Ga4AsBi3 (#121) / r²SCAN / average volume per atom: 29 Å³ per atom
Mg2Ga (P4/nmm) / r²SCAN / ρλ along the c-axis: 22.61 10⁻¹⁶ Ω m²
B2 PdAl, shear strain of +2.25% between the [110] and [001] directions / HSEsol / DOS within ~0.2 eV of E_F: 0.254 states/eV per atom / average v_F: 12.74 10⁵ m/s / strain-induced change in total energy: 1.864 meV atom⁻¹ / σ_shear: 1.774 GPa
RbPSe3 (Immm) / optB88-vdW / average volume per atom: 31 Å³ per atom [expt.: RbPSe3 (P3121): volume 29.22 Å³/atom (100 K, diffraction)]
sodium gold titanium sulfide NaAu3TiS4 (#215) / evGW0@PBEsol / computed VBM–CBM gap: 0.8 eV
Na2ClBr (#123) / HSE / computed VBM–CBM gap: 5.8 eV
Zn2VO4 (Fd-3m) / SOGGA / E_f: -1.7 eV/atom
RbO2Cl (#63), at the lattice parameters of KO2Cl / r²SCAN / static ε_r: 5